Simulation summary

cubic TiRuCoGa (space group F-43m), P = 8 GPa; GGA-PBEsol (remark: without LO-TO splitting); ω_max(Γ) 275 1/cm
monoclinic Ga2Te2S (space group Cc); GAM; calculated VBM–CBM gap 1.51 eV
rhombohedral Cd2Fe3Si (space group R-3m); SevenNet-0 (machine-learned potential); C44 38.88 GPa; Hill-averaged Poisson ratio 0.360; aggregate compressional wave velocity VP 4.413 km s⁻¹; vt (polycrystal) 2.063 km s⁻¹; ΘD (elastic) 283.4 K
trigonal Sc3Ag2 (space group P-3m1); AM05+SOC; N(E) within ~0.2 eV of EF 1.332 states/eV per atom
D019 Fe3Ga, under biaxial strain of -1.6% in the (10-10) plane; HSE06 hybrid DFT; calculated VBM–CBM gap 0.00 eV
BaCu3O4 (space group Cmmm), +2% biaxial strain in the (010) plane; GGA-PBEsol; volume 15.1 Å3/atom; vs experiment: unstrained BaCu3O4 (Cmmm): volume 14.97 Å³/atom (diffraction)
orthorhombic W3S8O (space group Cmmm); HSE06 hybrid DFT; volume 26.0 Å3/atom
Na2YKI5Br (space group P1), on the lattice of Na2YAgI5Br; revM06; calculated minimum direct band gap 6.194 eV
trigonal TiAlC2 (space group P3m1), constrained to the WAlC2 lattice; HSE06 hybrid DFT; calculated VBM–CBM gap 0.00 eV
orthorhombic Ca2NiP (space group Amm2); r2SCAN meta-GGA; length of lattice vector a 4.102 angstrom; lattice constant b 4.315 angstrom; lattice constant c 9.783 angstrom; D_calc 3.257 g/cc; average nearest-neighbour interatomic distance 2.536 angstrom
MgTlBiCl6 (space group P312), -1.2% biaxial strain in the (11-20) plane; r2SCAN meta-GGA; volume 30.8 Å3/atom
cubic Co3Ni (space group Pm-3m); HSE06 hybrid DFT; lowest zone-center optical phonon frequency (negative if imaginary) 191.7 1/cm
Rb2HCl (space group P4/mmm); HSE06 hybrid DFT; calculated VBM–CBM gap 4.32 eV
tetragonal CsRbAu2H6 (space group I-4m2); GGA-PBEsol (remark: doubtful); me* 0.33 m_0
cubic La6Al2O (space group Fm-3m), uniaxial strain ∥ [110]: -0.75%; r2SCAN meta-GGA; D_calc 5.815 g/cc; average nearest-neighbour interatomic distance 2.738 angstrom; shortest Al–neighbor distance in the first coordination shell 3.551 angstrom; maximum first-shell Al–neighbour separation r_max 3.584 angstrom; strain averaged over the two transverse directions 0.179 %
trigonal NiIr2 (space group P-3m1); PBEsol+DMFT; maximum dynamically screened moment of a d shell in the paramagnetic state 0.157 μ_B; maximum instantaneous local moment of a d shell 1.048 μ_B; quasiparticle mass enhancement 1/Z 1.274